In experiments on Ta2O5 (Pmmm) at ambient pressure, the volume is 12.73 Å³/atom (diffraction). At the r²SCAN level, Ta2O5 [I4/mmm] (at 2 GPa) shows a volume of 18.6 Å³/atom.
At the PBE level, Pt7NiGe4Si4 [Pm] (+1% biaxial strain in the (001) plane) shows a volume of 15.9 Å³/atom.
When unstrained SiO2 (P3121) is measured, the volume is 12.58 Å³/atom (diffraction). According to CHGNet 0.3.0 (machine-learned potential), SiO<sub>2</sub> (silicon dioxide) [P6<sub>3</sub>22, no. 182] ((11-20) biaxial strain, ε = +1.5%) has a volume of 16.6 Å³/atom.
At the PET-OMat-S (machine-learned potential) level, VNbAs2Cl2 [P2/m] (+1% biaxial strain in the (010) plane) shows a volume of 21.4 Å³/atom.
According to PBEsol, phenacite-type germanium(IV) nitride ((0001) biaxial strain, ε = +0.75%) has a volume of 12.5 Å³/atom.
According to PBE, Ag<sub>3</sub>Fe [Fm-3m, no. 225] has a volume of 16.7 Å³/atom.
In experiments on unstrained LiAuS (Fddd), the volume is 18.69 Å³/atom (153 K, diffraction). According to PBE, LiAuS [Fddd, no. 70] ((100) biaxial strain, ε = +1%) has a volume of 19.6 Å³/atom.
Experimentally, Fe (Fm-3m) has a volume of 11.58 Å³/atom (diffraction). At the PBEsol level, Fe (elemental iron) [Fm-3m, no. 225] (remark: doubtful) shows a volume of 9.9 Å³/atom.
At the PBE level, MnCuZnAl [P4mm, no. 99] (under 12 GPa) shows a volume of 12.1 Å³/atom.
According to PET-OMAD-S+D3(BJ) (machine-learned potential), Al2GaInSb4 [P-4m2, No. 115] has a volume of 29.2 Å³/atom.
According to PBEsol, Cu<sub>6</sub>SnMoS<sub>8</sub> [Pm, no. 6] ((001) biaxial strain, ε = -0.5%) has a volume of 18.3 Å³/atom.
At the MACE-MPA-0 (machine-learned potential) level, Na2BiAsSnS6 [P3] shows a volume of 24.7 Å³/atom.
According to PET-OMat-S (machine-learned potential), Ba<sub>2</sub>ZrTiSe<sub>6</sub> [Pmm2, no. 25] has a volume of 28.1 Å³/atom.
At the MACE-MPA-0+D3(BJ) (machine-learned potential) level, TaNbP2 [Imm2] (+4.5% uniaxial strain along [010]) shows a volume of 15.3 Å³/atom.
In the lab, Ba (Im-3m) shows a volume of 62.50 Å³/atom (5 K, diffraction). According to PBEsol, bcc barium metal has a volume of 58.5 Å³/atom.
At the LDA level, Sn4C3Ge [P3m1] (at 8 GPa) shows a volume of 17.2 Å³/atom.
At the PET-OMat-S (machine-learned potential) level, LiInCl2 [P4/mmm] shows a volume of 22.9 Å³/atom.
According to PET-OMat-S (machine-learned potential), Zn<sub>2</sub>Si<sub>2</sub>C<sub>3</sub> [R3m, no. 160] has a volume of 11.4 Å³/atom.
At the PBEsol level, CuInAsCl [I2<sub>1</sub>2<sub>1</sub>2<sub>1</sub>, no. 24] shows a volume of 24.1 Å³/atom.
When GaP (F-43m) is measured, the volume is 20.24 Å³/atom (diffraction). At the r²SCAN level, GaP (gallium(III) phosphide) [R-3m, no. 166] shows a volume of 20.6 Å³/atom.
According to PBEsol, WTeO6 [P4/mbm] has a volume of 13.1 Å³/atom.
Measurements on SiC (F-43m) find a volume of 10.35 Å³/atom (diffraction). At the SevenNet-l3i5 (machine-learned potential) level, 3C-carborundum shows a volume of 10.5 Å³/atom.
According to PBE+D4, γ-indium(II) selenide has a volume of 29.5 Å³/atom.
At the PBE level, LiNiOS [R3m] (at 8 GPa) shows a volume of 10.6 Å³/atom.
Experimentally, unstrained FeCr2O4 (Fd-3m) has a volume of 10.50 Å³/atom (diffraction). According to PET-OMat-S (machine-learned potential), spinel iron(II) chromite (ε_[110] = -1%, uniaxial) has a volume of 11.1 Å³/atom.
At the PBE level, Ba2ZrTiO6 [P4/mmm] (started as Pmm2) shows a volume of 14.1 Å³/atom.
Experiment gives SrZrO3 (Pnma) a volume of 13.79 Å³/atom (diffraction). According to SevenNet-l3i5+D3(BJ) (machine-learned potential), SrZrO3 [P4mm] has a volume of 14.6 Å³/atom.
In experiments on WP2 (C2/m) at ambient pressure, the volume is 14.60 Å³/atom (diffraction). At the PET-OMat-S (machine-learned potential) level, WP<sub>2</sub> (tungsten diphosphide) [C2/m, no. 12] (under 3 GPa) shows a volume of 14.7 Å³/atom.
At the SevenNet-0 (machine-learned potential) level, Zn<sub>2</sub>SbI [P-6m2, no. 187] (under 0.5 GPa) shows a volume of 24.9 Å³/atom.
According to PBE, TiVO<sub>4</sub> [I-4m2, no. 119] has a volume of 11.4 Å³/atom.
According to GFN1-xTB (tight binding), Ga<sub>3</sub>Al<sub>2</sub>P<sub>4</sub>As [Cm, no. 8] (ε_[001] = +1%, uniaxial) has a volume of 22.3 Å³/atom.
At the PBEsol level, MgCrSi [C2, no. 5] shows a volume of 15.5 Å³/atom.